Computed values

Mg₂N₄SiSn (Pc); r2SCAN+D3(BJ); theoretical widest gap near the Fermi level 2.756 eV; theoretical gap between filled and empty levels 2.756 eV
TiTaSi4 (P2/c), (001) surface, 8.3 Å film; DFT-PBEsol; density of states within about 0.2 eV of the Fermi level 0.531 states/eV per atom
cuprite (copper(I) oxide); PET-OMAD-S (machine-learned potential); volume 12.6 Å³ per atom [lab value: volume = 12.96 Å³/atom (diffraction)]
HfGeTe4 (Cmc21), neutral Ge interstitial, 36-atom cell; DFT-PBE; largest spin moment on one atom 0.000 μB
PdPtTe₂ (P3̄m1), (112̄0) face, 8.4 Å slab; PET-OMAD-S (machine-learned potential); surface energy 0.58 J/m²
Br₄MgZn, nanosheet; revPBE+D3(BJ); electron affinity 3.30 eV
MnCo (Pm-3m), (110) surface, 9.9 Å film; DFT-PBEsol; work function 4.84 eV
K3Au3Sb2 (R-3m); DFT-PBE; volume 31.9 Å³ per atom [lab value: volume = 29.83 Å³/atom (diffraction)]
Ta3V2C5 (Immm); PET-MAD-S 1.6 (machine-learned potential); shear modulus (Hill average) 161.2 GPa; Young's modulus (Hill average) 397.2 GPa
zincblende aluminum arsenide, (110) face, 10.0 Å slab; DFT-PBEsol; ionization potential 5.35 eV [lab value: AlAs (F-43m): ionisation energy = 6 eV]
Cd₅S₂Se₂Te (Imm2), (100) face, 4.3 Å slab; rev-vdW-DF2 (remark: doubtful: it includes the strain energy of another functional's geometry); surface energy 0.36 J/m²
AsSb₃Se₃Te₃ (Cm); PBE+D3(BJ); lattice constant a 7.081 Å; lattice constant b 4.088 Å; lattice constant c 19.15 Å
PbSnO2 (P4/nmm), sheet, 2 layers; rev-vdW-DF2; mean distance to the nearest neighbour 2.279 Å; height between the outermost atoms 7.607 Å; mean spacing of the layers 5.266 Å
Ge₅N₈Si (Pm), neutral Ge vacancy (V_Ge) (site 1 of 5), cell size N_atoms = 28; DFT-PBEsol; mean outward shift of the defect site's first shell of neighbours 0.073 Å; largest shift of a host atom 0.196 Å
AlCuRu₂ (Pmn2₁), (100) face, 8.6 Å slab; DFT-PBE; density of states within about 0.2 eV of the Fermi level 0.873 states/eV per atom
I₄S₃Sb₄Se (Pm); r2SCAN+rVV10 (remark: doubtful); hole mass (harmonic mean over directions) 1.170 m_e